According to DFT-r2SCAN, tetragonal Ca5Sn3 (space group I4/mcm) has a density of 3.76 g/cm³, an energy above competing phases of 40 meV/atom, a cohesive energy of 3.25 eV/atom and a states at Fermi level of 0.74 per eV per atom.
At the DFT-r2SCAN level, hexagonal W5MoC6 (space group P-62m) shows a density of 14.46 g/cm³, an energy above competing phases of 1 meV/atom, a cohesive energy of 7.77 eV/atom and a states at Fermi level of 0.15 per eV per atom.
In experiments on Ag2O (Pn-3m), the formation enthalpy is -0.107 eV/atom (298 K, Kubaschewski thermochemical tables). At the DFT-PBE level, monoclinic Ag2O (space group C2/m) (spin polarisation off) shows a formation energy of 0.00 eV per atom.
Experiment gives Li2GeO3 (Cmc21) an optical gap of 6.0 eV and a density of 3.53 g/cm³ (orthorhombic). According to PBE0, orthorhombic Li2GeO3 (space group Cmc2_1) has a theoretical least direct gap of 6.51 eV, a density of 3.51 g/cm³ and an energy above competing phases of -37 meV/atom.
At the DFT-PBE level, monoclinic Rb3BiBr6 (space group P2_1/c) shows a net magnetic moment of 0.00 μB per atom.
According to DFT-r2SCAN, orthorhombic BaCdZn (space group Pnma) has a net magnetic moment of 0.00 μB per atom.
At the DFT-HSE06 level, PbPdF4 (space group I4/mcm) shows a theoretical least direct gap of 3.39 eV.
At the r2SCAN+U level, trigonal CuCrF6 (space group P-31c) shows a largest atomic moment of 2.18 μB and a magnetisation of 0.14 T.